Simulation summary

When TiLa₂PbO₆ (space group R-3, no. 148) (4.5 GPa) is calculated with GGA-PBE, the change in cell volume is -4.399 %.
We ran vdW-DF-cx on BaSrZr2O6 (space group Pmm2) (remark: doubtful) and found that its average volume per atom is 14.5 Å³/atom.
When α-cristobalite SiO₂ (space group P4₁2₁2, no. 92) is calculated with MACE-MPA-0+D3(BJ) (machine-learned potential), the average volume per atom is 14.0 Å³/atom. Experimentally, SiO2 (P41212) has a volume of 14.40 Å³/atom (338 K, diffraction).
We ran PBEsol+U on perovskite MnTlF₃ (uniaxial [001] strain of +2.25%) and found that its m_e* is 0.46 m₀.
We ran r²SCAN on Al₄NPAs₂ (space group R3m, no. 160) (remark: doubtful: the gap is so narrow that the bands may be crossed or inverted) and found that its calculated E_g^dir is 0.124 eV.
We ran PBE+D3(BJ) on WSSe (space group Cm, no. 8) (uniaxial [010] strain of +1.5%) and found that its hole eff. mass (directional harmonic avg.) is 0.716 m₀, its strain energy E_s is 2.660 meV per atom and its σ_uniaxial (tensile > 0) is 2.986 GPa.
We ran GGA-PBEsol on a sheet of WMoO6 (remark: doubtful) and found that its conduction band minimum below the vacuum level is 6.94 eV.
When rock-salt ZnO (space group Fm-3m) is calculated with GGA-PBEsol, the average volume per atom is 9.8 Å³/atom. As measured, ZnO (P63mc) has a volume of 11.90 Å³/atom (293 K, diffraction).
When In3Sn (space group Cmmm) (+0.75% biaxial strain in the (010) plane) is calculated with PET-OMAD-S (machine-learned potential) (remark: doubtful: it relaxed to a cell whose proportions differ from the given one's by over 8%), the strain energy E_s is 0.109 meV per atom and the mean biaxial stress (tension positive) is 0.063 GPa.
We ran r²SCAN on LaLuAl2O6 (space group P-3m1) and found that its average volume per atom is 12.2 Å³/atom.
When Sr₂RbCsI₆ (space group P4/mmm, no. 123) is calculated with HSE, the calculated bandgap energy is 4.50 eV.
When AlB₃As₄ (space group Imm2, no. 44) is calculated with PBE+D3(BJ), the D_calc is 3.925 g/cm³, the average nearest-neighbor distance is 2.013 Å, the unit-cell edge length a is 3.519 Å, the b lattice parameter is 13.78 Å, the c-axis length is 6.265 Å and the average first-shell bond length around the As site is 2.016 Å.
When AuBi3 (space group Pm-3m) is calculated with r²SCAN, the average volume per atom is 27.8 Å³/atom.
We ran SevenNet-0 (machine-learned potential) on Nb₂Ta₂TiN₅ (space group C2/m, no. 12) ((010) plane strained biaxially by +1%) and found that its strain energy E_s is 4.022 meV per atom and its mean biaxial stress (tension positive) is 5.835 GPa.
We ran GGA-PBE on ZnCdO₂ (space group R3m, no. 160) ((10-10) plane strained biaxially by +3%) and found that its average volume per atom is 14.8 Å³/atom.
When InBSi (space group P6₃/mmc, no. 194) is calculated with PET-OMAD-S (machine-learned potential) (remark: without LO-TO splitting), the highest-frequency Γ mode without LO–TO splitting is 783 cm⁻¹.
We ran GGA-PBEsol on V₂Hf₃N₅ (space group R-3m, no. 166) ((0001) plane strained biaxially by +1%) and found that its density of electronic states g(E) within roughly 0.2 eV on either side of the Fermi level is 0.500 states/eV per atom, its strain energy E_s is 3.123 meV per atom and its mean biaxial stress (tension positive) is 4.655 GPa.
When TiHfO₄ (space group C2/m, no. 12) ((001) plane strained biaxially by +3%) is calculated with SevenNet-l3i5 (machine-learned potential), the strain energy E_s is 23.29 meV per atom and the mean biaxial stress (tension positive) is 8.805 GPa.
When SiGe (space group P-3m1, no. 164) is calculated with GFN1-xTB (tight binding), the lowest zone-centre optic mode frequency (negative when imaginary) is 67.50 cm⁻¹.
We ran PET-OMAD-S (machine-learned potential) on Ga₃PAsSb (space group P3m1, no. 156) and found that its G_VRH is 34.58 GPa, its E_VRH is 87.25 GPa, its elastic stiffness coefficient c11 is 110.3 GPa, its elastic stiffness coefficient c12 is 37.38 GPa, its elastic stiffness coefficient c13 is 31.54 GPa and its elastic stiffness coefficient c33 is 128.1 GPa.
When NiFe₂ (space group I4/mmm, no. 139) is calculated with GGA-PBE, the average volume per atom is 11.4 Å³/atom.
When Al₃Ga₃As₂Sb₄ (space group Cm, no. 8) ((100) plane strained biaxially by -0.8%) is calculated with PET-OMat-S (machine-learned potential), the average volume per atom is 27.5 Å³/atom.
We ran PBE+D3(BJ) on MoW₃S₈ (space group P-6m2, no. 187) ((0001) plane strained biaxially by +2.4%) and found that its unit-cell edge length a is 3.228 Å, its c-axis length is 24.04 Å, its D_calc is 6.918 g/cm³, its average nearest-neighbor distance is 2.422 Å, its min. Mo–1NN distance is 2.417 Å and its longest center-to-vertex distance in the Mo coordination polyhedron is 2.417 Å.
We ran rSCAN on WGeSi (space group Cm) (+1% uniaxial strain along [010]) and found that its density of electronic states g(E) within roughly 0.2 eV on either side of the Fermi level is 0.104 states/eV per atom.
When hexagonal InN ((0001) plane strained biaxially by +1.2%) is calculated with GGA-PBEsol, the average volume per atom is 15.6 Å³/atom. Experiment gives unstrained InN (P63mc) a volume of 15.39 Å³/atom (diffraction).
When YGaN₂ (space group Cm, no. 8) is calculated with r²SCAN, the hole eff. mass (directional harmonic avg.) is 1.816 m₀.
When CsGeI₂Br (space group P4/mmm, no. 123) is calculated with SCAN, the hole eff. mass (directional harmonic avg.) is 0.052 m₀.
We ran TPSS on Bi₂GaIn (space group P-4m2, no. 115) and found that its mean carrier speed at the Fermi energy is 6.359 10⁵ m/s.
We ran MACE-MPA-0 (machine-learned potential) on ferroelectric NbLiO₃ and found that its enthalpy of formation is -2.64 eV per atom. Measurements on it find a formation enthalpy of -1338 kJ/mol, or -2.774 eV/atom.
We ran GGA-PBE on MoSb (space group P-6m2, no. 187) and found that its density of electronic states g(E) within roughly 0.2 eV on either side of the Fermi level is 0.503 states/eV per atom and its mean carrier speed at the Fermi energy is 5.053 10⁵ m/s.
When Ni₄GeSi₃ (space group R3, no. 146) ((0001) plane strained biaxially by +2.4%) is calculated with DFT-LDA, the density of electronic states g(E) within roughly 0.2 eV on either side of the Fermi level is 0.364 states/eV per atom.
When CuAg₃I₄ (space group P-43m, no. 215) (+2.4% (110) biaxial strain, out-of-plane dimension fixed) is calculated with HSE03, the calculated E_g^dir is 2.172 eV.